At the LDA level, Sn₃SSe₅ [P3m1] shows a hole eff. mass (directional harmonic avg.) of 0.619 m_0. At the rev-vdW-DF2 level, SnGe3Se4 [Pm] (-3% biaxial strain in the (001) plane) shows an a-axis lattice constant of 4.284 Å, a b of 3.844 Å, a lattice parameter c of 11.37 Å, a ρ_calc of 5.786 g/cc, a mean distance to the closest neighbouring atom of 2.610 Å and a smallest first-neighbour distance of tin of 2.788 Å. At the PBEsol level, InLiO (indium lithium oxide) [C2/m] shows a heat of formation of -1.11 eV per atom. According to CHGNet 0.3.0 (machine-learned potential), Hg2Zn2SeSTe2 [P3m1] (+3% uniaxial strain along [0001]) has a ΔE vs. the undeformed cell of 2.490 meV atom⁻¹ and an axial stress under uniaxial loading (tensile positive) of 0.915 GPa. At the r²SCAN level, Rb₃VTi₇O₁₇ (rubidium vanadium titanium oxide) [Cm] shows a max. atomic spin moment ms of 1.780 Bohr magnetons. At the PET-OMat-S (machine-learned potential) level, Ge₉Si [I4̄m2] (remark: without LO-TO splitting) shows a highest-frequency Γ mode without LO–TO splitting of 376 cm^-1. At the PBEsol level, AlGaB₂N₄ [Amm2] (+2% strain along [001], no Poisson relaxation) shows a softest optical mode frequency at q = 0 (negative if unstable) of 192.6 cm^-1, a direction-averaged optical dielectric constant of 5.232 and a long-wavelength index of refraction (isotropic average) of 2.288. According to PBE, Mg₃ZnO₄ (magnesium zinc oxide) [P4̄3m] ((001) plane strained biaxially by -0.5%) (remark: without LO-TO splitting) has a highest-frequency Γ mode without LO–TO splitting of 522 cm^-1. According to rigid-ion Morse (force field), Ba₂ZrTiO₆ (barium zirconium titanium oxide) [Fm3̄m] (uniaxial [110] strain of +0.5%) (remark: without LO-TO splitting) has a highest-frequency Γ mode without LO–TO splitting of 853 cm^-1. According to PBE+D3, InAlO₃ (indium aluminum oxide) [P6₃/mmc] (pressurized to 4.5 GPa) has a me* of 0.27 m_0. According to PBEsol, HfZrO4 [P-4m2] has an atomic volume of 11.0 Å³/atom. According to PBEsol, TiTaO₄ (titanium tantalum oxide) [Cmmm] (remark: doubtful: it includes the strain energy of another functional's geometry) has a heat of formation of -2.97 eV per atom. According to PBEsol, wurtzite SiGe [P6₃mc] ((101̄0) plane strained biaxially by +2.4%) (remark: without LO-TO splitting) has a highest-frequency Γ mode without LO–TO splitting of 395 cm^-1. Experimentally, Si0.5Ge0.5 (diamond-type random alloy, Fd-3m) has a highest zone-centre phonon of 490 cm⁻¹ (film, 300 K, Raman scattering). At the HSE03 level, a nanosheet of nickel oxide (+1.5% in-plane biaxial strain) (remark: doubtful: the run may have ended in a false, metastable or unconverged electronic or spin state) shows a theoretical band-gap energy of 0.00 eV. At the PBE level, Hf₂Nb intermetallic [P3̄m1] (pressurized to 4 GPa) shows an atomic volume of 20.6 Å³/atom. According to PBE, La₂FeAlO₆ (lanthanum iron aluminum oxide) [P4/mmm] has a N(E) within ~0.2 eV of EF of 0.268 states/eV per atom and a near-EF spin polarization of -56.73 %. At the r²SCAN level, Zn₂SSe [P4̄m2] ((001) plane strained biaxially by +1.5%) shows an a-axis lattice constant of 3.963 Å, a lattice parameter c of 5.430 Å, a ρ_calc of 4.708 g/cc, a mean distance to the closest neighbouring atom of 2.383 Å, a smallest first-neighbour distance of selenium of 2.442 Å and a maximum distance from Se to its first-shell neighbors of 2.442 Å. At the PBEsol level, GeTiO4 [F-43m] shows a heat of formation of -2.37 eV per atom. According to r2SCAN+SOC, Cu3Au-type PaIr₃ has an atomic volume of 16.8 Å³/atom. Experiment gives PaIr3 (Pm-3m) a volume of 16.57 Å³/atom (diffraction). At the PBE level, CdZnSe₂ (cadmium zinc selenide) [P3m1] shows a ρ_calc of 5.219 g/cc, a mean distance to the closest neighbouring atom of 2.539 Å, an a-axis lattice constant of 4.210 Å, a lattice parameter c of 6.959 Å and an avg. NN distance at the Se site (4 neighbors) of 2.591 Å. At the LDA level, a nanosheet of boron nitride (+2% in-plane biaxial strain) (remark: without LO-TO splitting) shows a highest-frequency Γ mode without LO–TO splitting of 1287 cm^-1. According to PBEsol, Sr₈Sb₄OH₂ [I4/mmm] has an atomic volume of 28.1 Å³/atom. At the PET-OMat-S (machine-learned potential) level, LuAu₃Al₇ intermetallic [R3̄c] (uniaxial [112̄0] strain of +0.5%) shows a ΔE vs. the undeformed cell of 0.185 meV atom⁻¹ and an axial stress under uniaxial loading (tensile positive) of 0.669 GPa. According to PBE, HfTiN (hafnium titanium nitride) [Pmn2₁] (uniaxial [010] strain of +3.6%) (remark: doubtful: the average over energy may be far from the value at the Fermi level itself, and can even change the other way) has a N(E) within ~0.2 eV of EF of 0.503 states/eV per atom. At the PBEsol level, B20 ruthenium monosilicide (remark: doubtful: it includes the strain energy of another functional's geometry) shows a heat of formation of -0.69 eV per atom. Experiment gives RuSi (phase not stated) a formation enthalpy of -84.5 kJ/mol, or -0.438 eV/atom (298 K). At the LDA level, CrPO₂S₂ [Cmmm] shows a N(E) within ~0.2 eV of EF of 0.382 states/eV per atom, a near-EF spin polarization of 45.79 % and a max. atomic spin moment ms of 2.899 Bohr magnetons. According to r²SCAN, CdAl7 [P4/mmm] has a softest optical mode frequency at q = 0 (negative if unstable) of 100.6 cm^-1. According to PBE, iron [I4/mmm] has an a-axis lattice constant of 2.419 Å, a lattice parameter c of 3.680 Å, a ρ_calc of 8.614 g/cc and a mean distance to the closest neighbouring atom of 2.419 Å. Experiment gives Fe (Im-3m) a density of 7870 kg/m³ (at STP). According to RPBE, CaMnF₂I₂ [R3̄m] has a max. atomic spin moment ms of 4.361 Bohr magnetons. At the PET-OMAD-S (machine-learned potential) level, Ba₃Pb₂ intermetallic [P4₃2₁2] shows a heat of formation of -0.58 eV per atom. According to PBE+U, Rb₃MgNi₂F₉ (rubidium magnesium nickel fluoride) [P6₃/mmc] has a heat of formation of -2.94 eV per atom. According to SevenNet-l3i5 (machine-learned potential), InAlP₂ (indium aluminum phosphide) [R3m] (uniaxial [112̄0] strain of +1.2%) has an atomic volume of 23.7 Å³/atom.